{"compound": "C27H20OSe2", "space_group": "P-1", "method": "r2SCAN+D3(BJ)", "remark": "doubtful: the cell isn't fully relaxed", "average volume per atom [Å^3/atom]": 10.4, "experimental value": "volume = 11.08 Å³/atom (298 K, diffraction)"}
{"compound": "strontium calcium ruthenium oxide Sr2CaRuO6", "space_group": "I4/m", "method": "MACE-MPA-0 (machine-learned potential)", "average volume per atom [Å^3/atom]": 14.1}
{"compound": "palladium nickel silicide PdNi7Si8", "space_group": "Cm", "method": "MACE-MPA-0 (machine-learned potential)", "average volume per atom [Å^3/atom]": 12.4}
{"compound": "C16H8Te3", "space_group": "P212121", "method": "LDA", "average volume per atom [Å^3/atom]": 12.7}
{"compound": "LiO2Br", "space_group": "P42/ncm", "method": "SevenNet-l3i5+D3(BJ) (machine-learned potential)", "average volume per atom [Å^3/atom]": 14.0}
{"compound": "RbAlAsH", "space_group": "P63mc", "method": "PBEsol", "average volume per atom [Å^3/atom]": 22.9}
{"compound": "radium iridium platinum oxide RaIrPtO6", "space_group": "P-31c", "method": "PBEsol", "average volume per atom [Å^3/atom]": 15.5}
{"compound": "Ir5Ni", "space_group": "Amm2", "system": "at 8 GPa", "method": "PBEsol", "average volume per atom [Å^3/atom]": 13.3}
{"compound": "copper cadmium gallium sulfide CuCdGaS3", "space_group": "Cm", "system": "ordered P1 structure with 57% unlike-atom pairs", "method": "SevenNet-0 (machine-learned potential)", "average volume per atom [Å^3/atom]": 21.3}
{"compound": "magnesium copper hafnium oxide MgCuHfO4", "space_group": "Imma", "method": "r2SCAN", "average volume per atom [Å^3/atom]": 11.4}
{"compound": "Mg-Ir-Sn compound MgIrSn2", "space_group": "Cmcm", "system": "+1.5% [001] uniaxial strain", "method": "PET-OMat-S (machine-learned potential)", "average volume per atom [Å^3/atom]": 21.0}
{"compound": "Rh-Ni-Pd compound Rh4Ni2Pd3", "space_group": "Immm", "method": "PBEsol", "average volume per atom [Å^3/atom]": 13.3}
{"compound": "Hf-Ni-Cu compound Hf8NiCu3", "space_group": "P4/mmm", "method": "PET-OMat-S (machine-learned potential)", "average volume per atom [Å^3/atom]": 18.5}
{"compound": "vanadium telluride VTe2", "space_group": "R3m", "system": "P = 0.5 GPa", "method": "rev-vdW-DF2", "average volume per atom [Å^3/atom]": 24.6, "experimental value": "VTe2 (C2/m) at ambient pressure: volume = 24.47 Å³/atom (diffraction)"}
{"compound": "strontium zinc bismuth fluoride SrZnBiF", "space_group": "P4/nmm", "system": "+1.5% (001) biaxial strain", "method": "r2SCAN", "average volume per atom [Å^3/atom]": 23.0}
{"compound": "Pb3SnSSe3", "space_group": "Cm", "method": "PBEsol", "average volume per atom [Å^3/atom]": 27.2}
{"compound": "TeO3", "space_group": "R-3c", "method": "PBEsol", "average volume per atom [Å^3/atom]": 11.7, "experimental value": "volume = 11.35 Å³/atom (diffraction)"}
{"compound": "InAl2GaP3Sb", "space_group": "Imm2", "method": "PBEsol", "average volume per atom [Å^3/atom]": 23.6}
{"compound": "cadmium indium sulfide CdIn2S4", "space_group": "R3m", "method": "r2SCAN+D3(BJ)", "average volume per atom [Å^3/atom]": 24.2, "experimental value": "CdIn2S4 (Fd-3m): volume = 22.48 Å³/atom (diffraction)"}
{"compound": "ordered MoSe0.25Te1.75", "space_group": "P3m1", "system": "-1.2% (0001) biaxial strain", "method": "rev-vdW-DF2", "average volume per atom [Å^3/atom]": 24.5}
{"compound": "zirconium aluminum chromium oxide Zr6AlCrO2", "space_group": "Amm2", "system": "P = 8 GPa", "method": "r2SCAN", "average volume per atom [Å^3/atom]": 16.1}
{"compound": "AlB2-type MgB2", "method": "HSE06", "average volume per atom [Å^3/atom]": 9.5, "experimental value": "volume = 9.68 Å³/atom (diffraction)"}
{"compound": "Pt-Cu compound Pt3Cu2", "space_group": "R-3m", "method": "r2SCAN", "average volume per atom [Å^3/atom]": 14.0}
{"compound": "potassium neptunium telluride KNp2Te6", "space_group": "Immm", "system": "+2% (001) biaxial strain", "method": "PBEsol", "average volume per atom [Å^3/atom]": 32.9}
{"compound": "α-CF4", "system": "P = 2 GPa", "method": "LDA", "average volume per atom [Å^3/atom]": 10.0, "experimental value": "CF4 (C2/c) at ambient pressure: volume = 13.32 Å³/atom (diffraction)"}
{"compound": "barium cobalt silicide BaCo2Si", "space_group": "P63/mmc", "method": "PBEsol", "remark": "doubtful", "average volume per atom [Å^3/atom]": 19.4}
{"compound": "Pb2Sn2SSe3", "space_group": "P4mm", "method": "LDA", "average volume per atom [Å^3/atom]": 25.8}
{"compound": "manganese tungsten oxide Mn3WO6", "space_group": "R-3", "system": "-1.5% [11-20] uniaxial strain", "method": "PET-OMat-S (machine-learned potential)", "remark": "not the ground state", "average volume per atom [Å^3/atom]": 12.5, "experimental value": "unstrained Mn3WO6 (R-3): volume = 11.96 Å³/atom (diffraction)"}
{"compound": "In3Al3P4As2", "space_group": "P3m1", "system": "+2% (0001) biaxial strain", "method": "r2SCAN", "average volume per atom [Å^3/atom]": 24.5}
{"compound": "manganese copper germanide Mn5CuGe2", "space_group": "Amm2", "system": "-3% [010] uniaxial strain", "method": "PBEsol", "average volume per atom [Å^3/atom]": 11.5}
{"compound": "Ge5MgSe4Te2", "space_group": "Pmm2", "method": "PBEsol", "average volume per atom [Å^3/atom]": 23.0}
{"compound": "CoNiAgAl3", "space_group": "I4/mmm", "system": "I4/mmm order with 80% unlike pairs", "method": "PET-OMat-S (machine-learned potential)", "average volume per atom [Å^3/atom]": 13.4}